First-principles data

Task: estimate the vdW-DF-cx result for tetragonal intermetallic CaFe4Al8 (space group I4/mmm, tetragonal).
Answer: density of states N(E) averaged over approximately E_F ± 0.4 eV 0.630 states/eV per atom, spin polarisation in the vicinity of the Fermi level -29.54 % and maximum local spin moment 1.548 μB
In experiments on it, the ordered moment is 0.714 μB (for Fe, 4 K, neutron powder diffraction).

Q: What does SCAN give for cubic zirconium nitride?
A: The density of states N(E) averaged over approximately E_F ± 0.4 eV is 0.320 states/eV per atom.

Task: estimate the PBEsol result for a neutral Ta-site vacancy in hexagonal intermetallic Ta2VFe3 (space group P63/mmc, hexagonal) (supercell size: 36 atoms).
Answer: density of states N(E) averaged over approximately E_F ± 0.4 eV 1.252 states/eV per atom, spin polarisation in the vicinity of the Fermi level -8.50 %, total spin moment per cell 12.37 μB and maximum local spin moment 1.030 μB

Task: estimate the revTPSS result for monoclinic RuPd3Si2Ge2 (space group Pm, monoclinic).
Answer: density of states N(E) averaged over approximately E_F ± 0.4 eV 0.303 states/eV per atom

Q: What does r2SCAN+SOC give for a neutral Te-site vacancy (site 1 of 2) in triclinic La6GeP2Te3 (space group P-1, triclinic) (supercell size: 36 atoms)?
A: The density of states N(E) averaged over approximately E_F ± 0.4 eV is 0.456 states/eV per atom.

Task: estimate the r2SCAN+SOC result for a neutral Ru-on-Cu antisite (site 2 of 4) in tetragonal intermetallic RuNiCu4Al6 (space group P4mm, tetragonal) (supercell size: 48 atoms).
Answer: density of states N(E) averaged over approximately E_F ± 0.4 eV 0.242 states/eV per atom

Q: What does r2SCAN+rVV10 give for a neutral Mn-on-Mg antisite in tetragonal intermetallic MgMnPd6 (space group I4mm, tetragonal) (supercell size: 32 atoms)?
A: The density of states N(E) averaged over approximately E_F ± 0.4 eV is 0.712 states/eV per atom, the spin polarisation in the vicinity of the Fermi level is -9.97 %, the total spin moment per cell is 26.02 μB and the maximum local spin moment is 4.309 μB.

Q: What does PBEsol give for a Mn dopant on a Pd site in orthorhombic intermetallic NbPd2 (space group Immm, orthorhombic) (x_Mn = 10%)?
A: The density of states N(E) averaged over approximately E_F ± 0.4 eV is 0.707 states/eV per atom, the spin polarisation in the vicinity of the Fermi level is -11.55 %, the total spin moment per cell is 3.314 μB and the maximum local spin moment is 3.260 μB.

Task: estimate the r2SCAN result for a Ga dopant on a Zn site in rhombohedral ordered CaMg0.5Zn1.5 (space group R-3m, rhombohedral) (1/12 substitution).
Answer: density of states N(E) averaged over approximately E_F ± 0.4 eV 0.532 states/eV per atom

Task: estimate the r2SCAN result for a neutral O self-interstitial in cubic barium scandium niobium oxide (Ba4ScNb3O12) (space group Im-3m, cubic) (supercell size: 40 atoms).
Answer: density of states N(E) averaged over approximately E_F ± 0.4 eV 0.180 states/eV per atom

Task: estimate the optPBE-vdW result for a neutral Mg-on-Sc antisite (13-fold site) in Mg3Sc4Cu (space group P4/mmm) (32-atom cell).
Answer: density of states N(E) averaged over approximately E_F ± 0.4 eV 1.035 states/eV per atom

Task: estimate the PBEsol result for a Sb dopant on a Sn site in monoclinic silver tin selenide (Ag4Sn2Se5) (space group C2/m, monoclinic) (1/6 substitution).
Answer: density of states N(E) averaged over approximately E_F ± 0.4 eV 0.416 states/eV per atom

Task: estimate the PBEsol result for ReGa3 (space group P42/mnm).
Answer: density of states N(E) averaged over approximately E_F ± 0.4 eV 0.500 states/eV per atom

Q: What does HSE06 give for a neutral Zr-site vacancy (site 1 of 3) in tetragonal intermetallic Zr3NbAl12 (space group P4mm, tetragonal) (supercell size: 64 atoms)?
A: The density of states N(E) averaged over approximately E_F ± 0.4 eV is 0.228 states/eV per atom.

Q: What does PBEsol give for a Cd dopant on a Mg site in rhombohedral intermetallic BaMgPdZn (space group R3m, rhombohedral) (1/8 substitution)?
A: The density of states N(E) averaged over approximately E_F ± 0.4 eV is 0.545 states/eV per atom.

Task: estimate the PBEsol result for a neutral B-site vacancy (site 1 of 2) in monoclinic Ba2YbB2O6Cl (space group P21/m, monoclinic) (supercell size: 48 atoms).
Answer: density of states N(E) averaged over approximately E_F ± 0.4 eV 1.398 states/eV per atom

Task: estimate the PBEsol result for orthorhombic intermetallic Mn3Pt4Ni4 (space group Immm, orthorhombic).
Answer: density of states N(E) averaged over approximately E_F ± 0.4 eV 1.354 states/eV per atom, spin polarisation in the vicinity of the Fermi level 31.99 % and maximum local spin moment 3.130 μB

Task: estimate the optB88-vdW result for a Ba dopant on a Sr site in hexagonal intermetallic SrHg3 (space group P63/mmc, hexagonal) (x_Ba = 16.7%).
Answer: density of states N(E) averaged over approximately E_F ± 0.4 eV 0.533 states/eV per atom

Task: estimate the GAM result for a Fe dopant on a Ni site (10-fold site) in hexagonal intermetallic LaZrNi4Ga2 (space group P-6m2, hexagonal) (x_Fe = 6.25%).
Answer: density of states N(E) averaged over approximately E_F ± 0.4 eV 0.772 states/eV per atom

Q: What does r2SCAN+SOC give for tetragonal intermetallic La4Ag3Zn (space group P4/mmm, tetragonal)?
A: The density of states N(E) averaged over approximately E_F ± 0.4 eV is 0.955 states/eV per atom.

Task: estimate the HSE06 result for As substituting for Ti in delta′-Ti2N (space group I41/amd) (1 in 20).
Answer: density of states N(E) averaged over approximately E_F ± 0.4 eV 0.330 states/eV per atom

Task: estimate the r2SCAN+SOC result for Sn substituting for Al in A15 Mo3Al (space group Pm-3n) (1 in 8).
Answer: density of states N(E) averaged over approximately E_F ± 0.4 eV 0.448 states/eV per atom

Task: estimate the MS2 result for Mo3Cu (space group Pm-3n).
Answer: density of states N(E) averaged over approximately E_F ± 0.4 eV 0.819 states/eV per atom

Task: estimate the v2-sregTM result for a neutral N-site vacancy (next to 3 Y and 3 Zr) in rhombohedral yttrium zirconium nitride (Y5Zr3N8) (space group R-3m, rhombohedral) (supercell size: 32 atoms).
Answer: density of states N(E) averaged over approximately E_F ± 0.4 eV 0.240 states/eV per atom

Task: estimate the r2SCAN result for a Ge dopant on an Au site in alpha-TiAu (1/16 substitution).
Answer: density of states N(E) averaged over approximately E_F ± 0.4 eV 0.538 states/eV per atom

Task: estimate the SCAN result for a Ti dopant on a Hf site in cubic intermetallic HfNiCuIn (space group F-43m, cubic) (1/8 substitution).
Answer: density of states N(E) averaged over approximately E_F ± 0.4 eV 0.410 states/eV per atom

Q: What does r2SCAN+D3(BJ) give for a neutral Mo-site vacancy (site 3 of 3) in trigonal Mo3VS5Se3 (space group P3m1, trigonal) (supercell size: 36 atoms)?
A: The density of states N(E) averaged over approximately E_F ± 0.4 eV is 0.247 states/eV per atom, the spin polarisation in the vicinity of the Fermi level is -12.42 %, the total spin moment per cell is 2.99 μB and the maximum local spin moment is 0.991 μB.

Q: What does vdW-DF2 give for monoclinic intermetallic TiRu6Al5 (space group C2/m, monoclinic)?
A: The density of states N(E) averaged over approximately E_F ± 0.4 eV is 0.753 states/eV per atom.

Task: estimate the HSE06 result for a neutral C-site vacancy (next to 3 Ti and 3 V) in rhombohedral tungsten titanium vanadium carbide (WTi2VC4) (space group R-3m, rhombohedral) (supercell size: 32 atoms).
Answer: density of states N(E) averaged over approximately E_F ± 0.4 eV 0.305 states/eV per atom

Task: estimate the r2SCAN+D3(BJ)+SOC result for monoclinic ordered HfPtSe2.5Te1.5 (space group Pm, monoclinic).
Answer: density of states N(E) averaged over approximately E_F ± 0.4 eV 0.214 states/eV per atom

Q: What does HISS give for a neutral Rh vacancy in Rh2Ga5 (space group P-1) (28-atom cell)?
A: The density of states N(E) averaged over approximately E_F ± 0.4 eV is 0.197 states/eV per atom.

Q: What does PBEsol give for V3Mo5N8 (space group P-6m2)?
A: The density of states N(E) averaged over approximately E_F ± 0.4 eV is 0.424 states/eV per atom, the shear modulus (VRH average) is 243.0 GPa, the aggregate Young's modulus Y (VRH) is 598.0 GPa, the elastic stiffness constant C11 is 643.3 GPa, the elastic stiffness constant C12 is 200.2 GPa and the elastic stiffness constant C13 is 212.5 GPa.